YScIn₂N₄ (R3̄m), Sc_Y⁰, 32-atom simulation cell / HSE06 / calculated widest gap near the Fermi level: 2.761 eV / calculated gap between filled and empty levels: 2.761 eV
ZrTiO₄ (I4̄m2), Pd_Ti, 20% Pd substitution / r²SCAN+rVV10 / calculated widest gap near the Fermi level: 1.569 eV / calculated gap between filled and empty levels: 1.569 eV [observed: undoped ZrTiO4 (alloy, Pbcn): band gap = 3.65 eV (diffuse reflectance at room temperature)]
Mg₅Zn₂O₇ (C2/m) / revTPSS / calculated widest gap near the Fermi level: 3.008 eV / calculated gap between filled and empty levels: 3.008 eV
Li₂AgNbS₄ (P4̄2m) / PBE / calculated widest gap near the Fermi level: 2.138 eV / calculated gap between filled and empty levels: 2.138 eV